Computed values

antiperovskite La3InN (space group Pm-3m), +4.5% biaxial strain in the (001) plane / DFT (PBEsol) / mean atomic volume 27.8 A^3/atom; vs measured: unstrained La3InN (Pm-3m): volume 26.96 Å³/atom (diffraction)
AcCd2BiO6 (space group R3) / hybrid DFT (HSE06) / unit-cell parameter a 5.837 Å / unit-cell edge length c 15.51 Å / mass density 8.242 g/cm³ / average nearest-neighbor distance ⟨d_NN⟩ 2.169 Å / shortest Ac–X distance (X in the first shell) 2.418 Å / d_max from Ac to its first coordination shell 2.591 Å
Sb2STe2 (space group Imm2), on the lattice of Ga2STe2 / DFT (LDA) / theoretical bandgap 0.00 eV
Mn(dca)2 (space group P4_2/mnm) / SCAN+rVV10 (remark: not the ground state) / magnetic moment per atom 0.45 μB per atom
SrCu3InTe4 (space group Ama2) / DFT (r2SCAN) / mass density 5.952 g/cm³ / average nearest-neighbor distance ⟨d_NN⟩ 2.702 Å / unit-cell parameter a 11.71 Å / unit cell dimension b 11.76 Å / unit-cell edge length c 7.323 Å / average distance from the Te site to the atoms in its nearest-neighbour shell 2.698 Å
LuCu6N8 (space group Fm-3m) / SCAN (remark: doubtful: the run may have ended in a false, metastable or unconverged electronic or spin state) / magnetic moment per atom 0.00 μB per atom
RuNi7Ge4 (space group P-3m1) / DFT (r2SCAN) / mass density 9.424 g/cm³ / average nearest-neighbor distance ⟨d_NN⟩ 2.377 Å / unit-cell parameter a 3.988 Å / unit-cell edge length c 10.27 Å / mean distance between the ruthenium site and the 14 closest atoms 2.671 Å
NbIr2 (space group P6/mmm) / DFT (PBEsol) (remark: without LO-TO splitting) / maximum zone-center phonon frequency (no LO-TO splitting) 197 cm⁻¹
Y3GaSe4S2 (space group P1), +3.6% biaxial strain in the (001) plane / MS2 / theoretical direct gap E_g,dir 2.015 eV
CoAgAl2 (space group Fm-3m) / AM05 / N(E) within ~0.2 eV of E_F 0.570 states/eV per atom / Fermi velocity averaged over the Fermi surface 5.273 10⁵ m/s
Hf2CrMn (space group Fm-3m), -3% uniaxial strain along [111], other dimensions held / DFT (PBEsol) / magnetic moment per atom 0.61 μB per atom
Mn2Co3Sn (space group Cmmm) / PET-OMat-S (machine-learned potential) / mean atomic volume 12.8 A^3/atom
MoTaS4 (space group P-6m2), -0.5% uniaxial strain along [0001] / DFT (LDA) / mean atomic volume 17.4 A^3/atom
CuPt4Ni3 (space group I4/mmm) / r2SCAN+rVV10 / magnetic moment per atom 0.52 μB per atom
Ba4SiGe3 (space group Cm), -1.6% uniaxial strain along [010] / DFT (r2SCAN) / unit-cell parameter a 10.19 Å / unit cell dimension b 8.412 Å / unit-cell edge length c 6.557 Å / mass density 5.098 g/cm³ / average nearest-neighbor distance ⟨d_NN⟩ 2.992 Å / shortest Ge–X distance (X in the first shell) 2.544 Å
BaAuZn2Ga (space group I4mm) / PBEsol+D3(BJ) / mean atomic volume 20.8 A^3/atom
Ti3Sn (space group Pm-3m), +2.4% biaxial strain in the (110) plane / DFT (LDA) / N(E) within ~0.2 eV of E_F 1.490 states/eV per atom / Fermi velocity averaged over the Fermi surface 1.863 10⁵ m/s / strain energy 14.39 meV per atom / mean in-plane normal stress in the tension-positive convention 5.407 GPa
C6H4BBrO2 (space group C2/c), -0.75% biaxial strain in the (001) plane / HSE06+D3 / unit-cell parameter a 10.59 Å / unit cell dimension b 10.03 Å / unit-cell edge length c 7.284 Å / mass density 1.957 g/cm³ / average nearest-neighbor distance ⟨d_NN⟩ 1.244 Å / shortest H–X distance (X in the first shell) 1.081 Å; vs measured: C6H4BBrO2 (C2/c): a = 10.725, b = 10.068, c = 7.208 Å (120 K, X-ray diffraction, on the paper's own axes)
SrAg2Te2 (space group P-3m1) / MACE-MPA-0 (machine-learned potential) / lowest optical phonon frequency at Γ (imaginary shown as negative) 28.13 cm⁻¹
Mn2CoIn (space group F-43m) / SevenNet-l3i5 (machine-learned potential) / E_form 0.16 eV/atom
Ga3Al2P4Sb (space group Cm) / DFT (PBEsol) (remark: doubtful) / hole effective mass m_h* harmonically averaged over directions 0.279 m_0
Ba5Mg6 (space group P-6m2) / PET-OMat-S (machine-learned potential) (remark: without LO-TO splitting) / maximum zone-center phonon frequency (no LO-TO splitting) 229 cm⁻¹
Ca2BiI (space group R-3m) / CAM-B3LYP / theoretical bandgap 4.36 eV
Ba5Mg (space group P4/mmm) / DFT (r2SCAN) / transverse sound velocity v_t of the polycrystalline aggregate 1.183 km s⁻¹ / Debye characteristic temperature from elastic data 100.8 K
Mg4RuAu3 (space group P4/mmm) / DFT (PBEsol) / E_form -0.39 eV/atom
MnPt3Ni4 (space group P4/mmm) / DFT (PBEsol) (remark: not the ground state) / second-order elastic constant C44 125.8 GPa / isotropic Poisson ratio (VRH) 0.323 / v_L (polycrystal) 4.764 km s⁻¹ / transverse sound velocity v_t of the polycrystalline aggregate 2.435 km s⁻¹ / Debye characteristic temperature from elastic data 349.6 K
Cd2GePbP4 (space group I-4) / DFT (r2SCAN) / mass density 5.280 g/cm³ / average nearest-neighbor distance ⟨d_NN⟩ 2.433 Å / unit-cell parameter a 5.879 Å / unit-cell edge length c 11.44 Å / mean distance between the cadmium site and the 4 closest atoms 2.578 Å
Fe2AgAl3 (space group P4/mmm) / LDA (VWN) / magnetic moment per atom 0.11 μB per atom
Cu3AgCd2Si2S4Te4 (space group C2) / hybrid DFT (HSE06) / theoretical direct gap E_g,dir 1.113 eV
Co3AgCu3 (space group Imm2) / DFT (PBEsol) / mean atomic volume 11.7 A^3/atom
WMo3Se3Te5 (space group P3m1), +3% biaxial strain in the (0001) plane, other dimensions held / rev-vdW-DF2 / theoretical bandgap 0.00 eV
CaYSe2 (space group Imma) / PET-OMat-S (machine-learned potential) / transverse sound velocity v_t of the polycrystalline aggregate 2.740 km s⁻¹ / Debye characteristic temperature from elastic data 310.0 K